r²SCAN gives Na2Al2Ti3O9 [P-3m1] (no spin) a cell volume per atom of 12.3 Å³/atom.
r²SCAN predicts that BaZr<sub>2</sub>N<sub>2</sub>Se<sub>2</sub> [#71] has a cell volume per atom of 21.3 Å³/atom.
r²SCAN predicts that LiIO<sub>4</sub> [#30] has a cell volume per atom of 11.0 Å³/atom. Experiment gives LiIO4 (P21/c) a volume of 14.40 Å³/atom (diffraction).
r2SCAN+U gives MgMn<sub>7</sub>O<sub>8</sub> [#111] a cell volume per atom of 13.1 Å³/atom.
r2SCAN+rVV10 gives AgPb2AuI6 [Pm] a cell volume per atom of 37.6 Å³/atom.
PBE predicts that Ta<sub>2</sub>WB<sub>4</sub> [#71] has a cell volume per atom of 10.2 Å³/atom.
r²SCAN predicts that inverse trirutile Cr2WO6 [P42/mnm] has a cell volume per atom of 10.3 Å³/atom. As measured, it has a volume of 10.35 Å³/atom (diffraction).
r²SCAN predicts that GdAu [#51] has a cell volume per atom of 23.7 Å³/atom. In the lab, GdAu (Pm-3m) shows a volume of 23.35 Å³/atom (diffraction).
r2SCAN+rVV10 predicts that rhombohedral BiAl2AsO6 [R3, No. 146] has a cell volume per atom of 13.0 Å³/atom.
r²SCAN predicts that MgZn<sub>2</sub>(SO<sub>4</sub>)<sub>3</sub> [#82] has a cell volume per atom of 15.5 Å³/atom.
r2SCAN+rVV10 gives CsAgCoTe2 [Cccm] a cell volume per atom of 30.7 Å³/atom.
r2SCAN+U predicts that Li<sub>3</sub>V<sub>5</sub>O<sub>8</sub> [#1] has a cell volume per atom of 9.0 Å³/atom.
r²SCAN gives BaCa<sub>2</sub> [#191] a cell volume per atom of 51.0 Å³/atom.
PBEsol predicts that Ti<sub>5</sub>Te<sub>4</sub> [#87] has a cell volume per atom of 20.6 Å³/atom. Experimentally, Ti5Te4 (I4/m) has a volume of 21.65 Å³/atom (diffraction).
r²SCAN gives Lu<sub>2</sub>Co<sub>15</sub>Cu<sub>2</sub> [#12] a cell volume per atom of 12.5 Å³/atom.
r2SCAN+rVV10 predicts that Cu<sub>3</sub>Ni<sub>2</sub>S<sub>12</sub> [#10] has a cell volume per atom of 16.6 Å³/atom.
r²SCAN gives Rb4NiO2I3 [P-1] a cell volume per atom of 37.8 Å³/atom.
PBE gives YMnO<sub>4</sub> [#141] a cell volume per atom of 13.4 Å³/atom.
r2SCAN+U predicts that MnFeCrO<sub>4</sub> [#74] has a cell volume per atom of 10.8 Å³/atom.
r²SCAN predicts that Ru<sub>2</sub>MnSb [#123] has a cell volume per atom of 15.1 Å³/atom.
r²SCAN gives MgMnN<sub>2</sub> [#227] a cell volume per atom of 9.0 Å³/atom.
r2SCAN+rVV10 gives KAgCl<sub>3</sub> [#12] a cell volume per atom of 25.1 Å³/atom.
r²SCAN predicts that niter (KNO<sub>3</sub>) has a cell volume per atom of 15.5 Å³/atom. In experiments on it, the volume is 15.96 Å³/atom (298 K, diffraction).
r²SCAN gives NaGaH<sub>4</sub> [#20] a cell volume per atom of 13.0 Å³/atom. In the lab, NaGaH4 (Cmcm) shows a volume of 13.32 Å³/atom (diffraction).